Calculated properties

[PBEsol] MoMnB2 [I41md]: density of states within about 0.2 eV of the Fermi level = 0.479 states/eV per atom, spin polarisation near the Fermi level = 2.73 %, largest spin moment on one atom = 1.951 μB
[PET-OMat-S+D3(BJ) (machine-learned potential)] hexagonal Gd2O3 [P-3m1]: bulk modulus = 138 GPa [experiment: Gd2O3 (cubic C-type, Ia-3): bulk modulus 118 GPa (Birch-Murnaghan fit with free pressure derivative 13.9, uncertainty 21 GPa, high-pressure XRD)]
[r2SCAN] GdCo3B2 [P6/mmm], +1.5% [0001] uniaxial strain: density of states within about 0.2 eV of the Fermi level = 0.464 states/eV per atom, spin polarisation near the Fermi level = -21.53 %, largest spin moment on one atom = 6.788 μB
[PBE] WCoPtNi [Pmmm]: formation energy = -0.03 eV per atom
[PET-OMat-S (machine-learned potential)] ScCd2NbO6 [P4/mmm] (remark: without LO-TO splitting): highest zone-center phonon frequency = 751 cm⁻¹
[HSE06@PBE] ZrSnHf2Si4O16 [Immm], under biaxial strain of -1.2% in the (001) plane: theoretical band gap = 4.12 eV
[PBEsol] GeSiO4 [I4_1md] (remark: without LO-TO splitting): highest zone-center phonon frequency = 879 cm⁻¹
[PBE] Li2H2OS [Pm] (remark: doubtful): hole mass (harmonic mean over directions) = 0.760 m_e
[HSE06] BePO3, sheet: theoretical band gap = 4.81 eV
[LDA] MgZnAsI [P3m1]: volume = 27.9 Å³ per atom
[rev-vdW-DF2] Bi2FeAlO6 [Pmm2], +2% equibiaxial strain in (001), other strain components zero (remark: not the ground state; doubtful): hole mass (harmonic mean over directions) = 3.171 m_e
[PBE] half-Heusler TaFeSb [F-43m], +3% uniaxial strain along [110]: theoretical band gap = 0.80 eV [experiment: unstrained TaFeSb (F-43m): band gap 0.53 eV (room-temperature FTIR reflectance)]
[PBE] La2MnPdSi2 [P2_1/c]: net magnetic moment = 0.00 μB per atom
[PET-OMAD-S (machine-learned potential)] B2 RhAl [Pm-3m], P = 6 GPa: volume = 12.7 Å³ per atom
[PBE+U] Ag3NiB2O6 [P2_1/c]: largest spin moment on one atom = 1.830 μB
[PBEsol] Na2SrGeS4 [I-42m], +3% uniaxial strain along [001]: theoretical band gap = 2.38 eV [experiment: unstrained Na2SrGeS4 (R3c): band gap 3.8 eV (powder, optical absorption edge)]
[PBEsol] MgCr2O4 [I4_1/amd], under biaxial strain of +2% in the (001) plane: hole mass (harmonic mean over directions) = 2.124 m_e, largest spin moment on one atom = 2.695 μB, energy relative to the unstrained cell = 4.453 meV/atom, mean in-plane stress, positive in tension = 3.505 GPa [experiment: unstrained MgCr2O4 (I41/amd): ordered moment 1.94 μB (for Cr, neutron diffraction)]
[PBE] SrPbZr2O6 [Pmm2], -2.4% [010] uniaxial strain: energy relative to the unstrained cell = 4.995 meV/atom, uniaxial stress, positive in tension = -4.255 GPa
[PET-OMAD-S (machine-learned potential)] Pb2SeTe [R-3m]: volume = 30.9 Å³ per atom
[LDA] Sb7GaAs8 [Pm]: mean distance from the Sb site to its 4 nearest neighbours = 2.802 Å
[PBE] HfSi7C4Ge4 [P3m1]: density of states within about 0.4 eV of the Fermi level = 0.286 states/eV per atom
[SevenNet-l3i5 (machine-learned potential)] SrMn2As2 [P-3m1], under biaxial strain of -0.8% in the (0001) plane: energy relative to the unstrained cell = 0.918 meV/atom, mean in-plane stress, positive in tension = -0.882 GPa
[vdW-DF-C09] BiSn [Fm-3m] (remark: doubtful): density of states within about 0.2 eV of the Fermi level = 0.560 states/eV per atom, mean Fermi velocity = 13.15 10⁵ m/s
[PBEsol] Be3ZnO4 [I-42m], under biaxial strain of +1% in the (001) plane: lattice constant a = 4.066 Å, lattice constant c = 7.762 Å, density = 4.047 g/cm³, mean distance to the nearest neighbour = 1.699 Å, shortest distance from O to its first shell of neighbours = 1.656 Å, longest distance from O to its first shell of neighbours = 1.692 Å
[PBEsol] In4AlN5 [C2/m], +2% biaxial strain in the (001) plane: lattice constant a = 10.89 Å, lattice constant b = 3.269 Å, lattice constant c = 7.893 Å, density = 7.660 g/cm³, mean distance to the nearest neighbour = 2.196 Å, shortest distance from Al to its first shell of neighbours = 2.119 Å
[r2SCAN] NaAlSi [P4/nmm]: formation energy = -0.15 eV per atom
[LDA] CoPd2Ni [P4/mmm], under biaxial strain of +1.5% in the (110) plane: density of states within about 0.2 eV of the Fermi level = 1.638 states/eV per atom, spin polarisation near the Fermi level = -79.03 %, largest spin moment on one atom = 1.942 μB
[PBEsol] GeBi2S2Te2 [Imm2]: volume = 29.0 Å³ per atom
[MACE-MPA-0 (machine-learned potential)] CuAl2B6 [C2/m]: formation energy = 0.05 eV per atom
[PBEsol] HCoO2 [Pnnm]: volume = 6.7 Å³ per atom [experiment: HCoO2 (P63/mmc): volume 7.77 Å³/atom (diffraction)]
[r2SCAN] GaAlP2 [P3m1], -0.5% [0001] uniaxial strain: mean transverse strain = 0.088 %
[PBEsol] MnTe [P6_3/mmc], applied [0001]–[11-20] shear of +1.12% (remark: doubtful): density of states within about 0.2 eV of the Fermi level = 0.342 states/eV per atom